γ-tin nitride
functional: LAK
lattice constant a: 9.128 Å
experiment: a = 9.037 Å (powder, neutron diffraction)

InYBa2Te5 [Cmc2_1]
functional: HSE06 hybrid DFT
calculated least direct gap: 1.47 eV
experiment: band gap = 1.36 eV (powder, diffuse reflectance)

geikielite (MgTiO3) [R-3]
functional: r2SCANh
remark: the highest polar mode's
TO phonon at Γ: 728 cm⁻¹

rock-salt sodium chloride
functional: r2SCAN, Reuss's bound at 300 K
bulk modulus: 24 GPa
experiment: bulk modulus = 23.8 GPa (halite, static compression)

Ti2AlN [P63/mmc]
functional: vdW-DF2
lattice constant a: 3.043 Å
lattice constant c: 13.742 Å
experiment: a = 2.989, c = 13.614 Å (211 MAX phase)

FeV2O4 [Fd-3m]
functional: B3LYP
calculated band gap: 2.33 eV

Bi7O5F11 [C2]
functional: LAK
lattice constant a: 13.641 Å
lattice constant b: 5.606 Å
lattice constant c: 9.278 Å
cell angle β: 96.08 degrees
experiment: a = 13.524, b = 5.529, c = 9.189 Å (293 K, powder X-ray diffraction, on the paper's own axes)

NH4Cl [P-43m]
functional: r2SCANh
bulk modulus: 26 GPa
experiment: NH4Cl (solid, Pm-3m): bulk modulus = 19.7 GPa

full-Heusler TiRu2Ge
functional: HSE06 hybrid DFT
volume: 13.6 Å³/atom

brunogeierite (iron orthogermanate)
functional: r2SCAN+D3
remark: D3 may have made this false
magnetic moment: 1.14 μB/atom

Ti10SrBa9O30 [P4]
functional: HSE06+D3
volume: 12.3 Å³/atom

chromium(II) chloride [Pnnm]
functional: rev-vdW-DF2
formation energy: -1.08 eV/atom
experiment: formation enthalpy = -94.5 kcal/mol, or -1.37 eV/atom (orthorhombic, 298 K)

Ba4Cu3Ge20 [Pm-3n]
functional: HSE06 hybrid DFT
remark: perhaps far from converged in the k-mesh
Debye temperature: 259 K
experiment: Debye temperature = 258 K (clathrate, single crystal, single-crystal X-ray diffraction)

spinel zinc gallate, single point on the r2SCAN geometry
functional: r2SCAN with independent particles and HSE06's gap, at 589 nm
refractive index: 1.91
birefringence: 0.000
experiment: refractive index = 1.948 (spinel, single crystal, at 600 nm, ellipsometry)

terbium manganite [Pnma]
functional: DFT (PBE)
formation energy: -2.63 eV/atom

CoGa3 [P42/mnm]
functional: BLYP
magnetic moment: 0.00 μB/atom